Calculated properties

Ni2 Pd1 [Immm] by vdW-DF2 => atomic volume 13.7 Å³/atom
Br4 In1 Na1 [P3m1] by PBE+D3(BJ) => bulk modulus B0 27 GPa
Co1 Fe1 Ni1 [Pmm2] by DFT-PBEsol => unit-cell edge length a 2.468 Å, b-axis lattice constant 3.484 Å, cell parameter along the c axis 7.442 Å, volumetric mass density 9.005 g cm⁻³, average nearest-neighbor distance 2.438 Å
Si by DFT (LDA) => atomic volume 19.6 Å³/atom [observed: volume = 20.02 Å³/atom (diffraction)]